How well do first-principles methods describe GeSe (R3m)?

Lattice constant c. In the lab it is 10.01 Å (powder XRD). Calculations give 10.62 Å with rVV10.